Simulation summary

formula & space group & case & functional & remark & result & measured \\
\hline
ordered Na0.5Li0.5Cl0.5Br0.5 & R3m, No. 160 & -2.25% uniaxial strain along [0001], other dimensions held & GW (G₀W₀@PBE) & - & calculated energy band gap 7.14 eV & - \\
Hf1 Mn1 & Pm-3m, No. 221 & - & PBE & - & bulk modulus B_0 156 GPa & - \\
4H-SiC & P6_3mc, No. 186 & - & GW (G₀W₀@PBEsol) & - & calculated smallest direct gap 4.336 eV & SiC (cubic, F-43m): smallest direct gap 6.0 eV (300 K) \\
Al1 O4 Ta1 & C2/m, No. 12 & +3% uniaxial strain along [010] & PET-MAD-S 1.6 (machine-learned potential) & - & mean atomic volume 11.9 Å3/atom & unstrained Al1 O4 Ta1 (C2/m): volume 11.73 Å³/atom (diffraction) \\
zincblende AlSb & - & - & B3PW91 & - & calculated energy band gap 2.22 eV & band gap 1.63 eV (300 K) \\
Zn8S2Se3Te3 & Pm & - & PET-MAD-S 1.6 (machine-learned potential) & - & bulk modulus B_0 58 GPa & - \\
Ba2 P1 Sb1 Te6 & Fm-3m, No. 225 & - & PBEsol & - & calculated energy band gap 0.00 eV & - \\
Cr1 Li1 S2 & P-3m1, No. 164 & - & PBEsol & not the ground state & bulk modulus B_0 69 GPa & - \\
Al2 In2 N3 Sb1 & P3m1, No. 156 & -1% biaxial strain in the (0001) plane & optB88-vdW & - & calculated energy band gap 0.00 eV & - \\
C2 N3 Nb4 W1 & P-6m2, No. 187 & - & rSCAN & - & mean atomic volume 11.0 Å3/atom & - \\
Ba1 C2 Cd1 Cl2 N2 S2 & Pm, No. 6 & - & PBEsol & - & ρ_calc 3.264 g/cm^3; average distance from each atom to its closest neighbor 1.864 Å; cell length a 5.691 Å; b 4.107 Å; lattice parameter c 9.911 Å; angle between the a and c axes of the conventional cell 106.4 degrees & - \\
Ba2GaFeO4F2 & I4/mmm & - & LDA & - & spin polarization around the Fermi energy -64.18 %; largest local spin magnetic moment μ_spin 3.241 μ_B & - \\